IrF3 (iridium trifluoride) (R-3c); r2SCAN+rVV10; net magnetization: 0.00 μB per atom
Be3GePN5 (P-4); DFT (r2SCAN); density ρ: 4.01 g/cm^3; E_compound − E_competing phases: 25 meV per atom; cohesive energy (E_coh): 5.24 eV/atom
CoNiGe (P63/mmc); DFT (r2SCAN); rigidity modulus: 57 GPa; Young's modulus of elasticity: 154 GPa
CuZn2GaS4 (I-42m); hybrid DFT (HSE06); net magnetization: 0.00 μB per atom
Cs5RbPtTe2 (Pm), (1 0 1) slab; r2SCAN+rVV10; E_surf: 0.27 J/m^2
Mg8Hg23TcSe32 (P-42m); r2SCAN+rVV10 (remark: the magnetic order is undecided); max. atomic moment: 3.27 μ_B; spontaneous magnetization: 0.00 T; spin polarization ratio at the Fermi energy (absolute value): 0.00 %; FM stabilisation energy against the most favourable competing order: -3 meV per magnetic atom
CsNb3O6 (R-3); DFT (r2SCAN); volume: 17.2 Å³ per atom
PdSb32O47 (P1); r2SCANh; computed band gap in the presence of spin-orbit coupling: 2.37 eV; density ρ: 5.70 g/cm^3; E_compound − E_competing phases: 35 meV per atom
wurtzite MnTe (P63mc); hybrid DFT (HSE06); volume: 32.5 Å³ per atom; vs experimental value: MnTe (P63/mmc): volume = 25.08 Å³/atom (diffraction)
MnSb2O6 (P42/mnm); DFT (r2SCAN); max. atomic moment: 4.08 μ_B; spontaneous magnetization: 0.00 T; spin polarization ratio at the Fermi energy (absolute value): 0.00 %; FM stabilisation energy against the most favourable competing order: -8 meV per magnetic atom; vs experimental value: MnSb2O6 (P321): ordered moment = 4.6 μB (for Mn, at 2.6 K, by neutron diffraction, on a powder); MnSb2O6 (trigonal chiral layered, P321): saturation moment per atom = 0.5444 μB (powder, in a saturating field, 2.4 K, pulsed-field magnetisation)
Mg2Cu (Fddd), (001) surface; DFT (r2SCAN); E_surf: 1.08 J/m^2
GaCrSiO5 (Pnnm); DFT (r2SCAN); B0: 160 GPa
Hf2V2Si3 (P21/c), (2 1 -1) slab; DFT (r2SCAN); workfunction: 4.40 eV
Sc3Hf2N4 (C2/m), (1 0 1) slab; DFT (r2SCAN); E_surf: 1.66 J/m^2
SrCu7W8O32 (C2); r2SCAN+U (remark: the magnetic order is undecided); net magnetization: 0.02 μB per atom
LaZr3N5 (P2/m); hybrid DFT (HSE06); computed band gap Eg: 0.37 eV